Calculated properties

compound & space group & system & functional & remark & result & measured \\
\hline
YIn₅AlN₇ & R3m & -1% biaxial strain parallel to (0001) & r²SCAN & - & strain energy per atom 3.594 meV per atom; mean biaxial stress (tension positive) -4.406 GPa & - \\
ordered BeSiSb₀.₅As₁.₅ & C2 & - & GGA-PBEsol & - & photon energy at which the absorption coefficient reaches 10 μm⁻¹ 2.160 eV; optical reflectance for 589 nm light 41.15 %; 589 nm refractive index 4.545; 589 nm extinction coefficient 0.377; 193 nm refractive index 1.265; 193 nm extinction coefficient 2.719 & - \\
HSbTe2 & C2/m & - & ωB97X & - & computed minimum direct energy gap 5.236 eV; median of the energy distribution of optical transitions 7.740 eV & - \\
B2 CuTi & Pm-3m & - & SevenNet-l3i5 (machine-learned potential) & - & V/N 14.6 Å³/atom & CuTi (P4/mmm): volume 14.08 Å³/atom (diffraction) \\
Ag₂HgGeSSe₃ & Cm & - & CAM-B3LYP & - & computed electronic band gap 3.10 eV & - \\
ordered In₀.₂₅Al₀.₇₅P & P-4m2 & - & GGA-PBEsol & doubtful & conduction-band effective mass 0.33 m₀ & - \\
Ta₅W₂ & C2/m & -1.5% biaxial strain parallel to (001), zero out-of-plane strain & HSE & - & near-Fermi-level density of states (DOS, window half-width ≈ 0.2 eV) 0.696 states/eV per atom; strain energy per atom 13.61 meV per atom; mean biaxial stress (tension positive) -8.635 GPa & - \\
ordered Mg₀.₂Hg₀.₄Zn₀.₄Te & Imm2 & - & HSE & - & formation energy -0.55 eV per atom & - \\